TiAu2In (Fm-3m) | LDA (remark: doubtful: the average over energy may be far from the value at the Fermi level itself, and can even change the other way) | density of electronic states g(E) within roughly 0.2 eV on either side of the Fermi level: 0.595 states/eV per atom
CoMn (No. 221) | PBEsol | magnetic moment: 2.0 μ_B/atom
tetragonal platinum(II) sulfide, -1.5% strain applied along the [100] axis | r²SCAN | average volume per atom: 19 Å³ per atom; vs expt.: unstrained PtS (P42/mmc): volume 18.36 Å³/atom (diffraction)
Sn3SiGe4 (No. 38), under biaxial strain of +1% in the (100) plane | GFN1-xTB (tight binding) | average volume per atom: 26 Å³ per atom